First-principles data

With LDA, we obtain for C9H9ClN2O2 [P-1] (+2.4% (001) biaxial strain, out-of-plane dimension fixed) a calculated minimum vertical band gap of 2.481 eV.

With HSE06, we obtain for La4PdPtN4 [Cmmm] a calculated minimum vertical band gap of 0.424 eV.

Calculations on ordered In0.6Al0.4P0.2Sb0.8 [C2] (ε_biax = +1.5% in the (001) plane) with evGW@r2SCAN yield a calculated minimum vertical band gap of 1.078 eV.

Calculations on X2 phase Y2SiO5 (ε_biax = +1.5% in the (010) plane) with HLE17 yield a calculated minimum vertical band gap of 6.035 eV. In the lab, unstrained Y2SiO5 (C2/c) shows an optical gap of 6.69 eV (8 K).

Calculations on ordered In0.25Ga0.75TlSe2 [P3m1] (+1% (0001) biaxial strain, out-of-plane dimension fixed) with HSE06+D3(BJ) yield a calculated minimum vertical band gap of 0.366 eV.

Calculations on Rb3TaCO8 [Cm] with SCAN yield a calculated minimum vertical band gap of 4.164 eV.

Calculations on Rb2Al2As2O [C2/m] with LDA yield a calculated minimum vertical band gap of 1.958 eV.

With HSE06, we obtain for Ge2ZnO2Cl2 [C2/m] a calculated minimum vertical band gap of 3.576 eV.

With PBEsol, we obtain for FeSi-type RuGe (uniaxial [001] strain of +1.5%) (remark: doubtful: the gap is so narrow that the bands may be crossed or inverted) a calculated minimum vertical band gap of 0.227 eV. Experimentally, unstrained RuGe (B20 cubic, P213) has a band gap of 0.15 eV (ceramic, electrical resistivity).

With LC-ωPBE, we obtain for ZnAs2Te [R3m] a calculated minimum vertical band gap of 4.752 eV.

With optB88-vdW, we obtain for Mg3N2 [P-3m1] (+3% biaxial strain in the (11-20) plane) a calculated minimum vertical band gap of 1.399 eV. In the lab, unstrained Mg3N2 (Ia-3) shows a band gap of 2.8 eV.

Calculations on Xe [Im-3m] (at 0.5 GPa) with GW (G0W0 from HSE06) yield a calculated minimum vertical band gap of 9.627 eV and a median optical excitation energy of 13.33 eV. When Xe (solid, Fm-3m) at ambient pressure is measured, the band gap is 9.27 eV.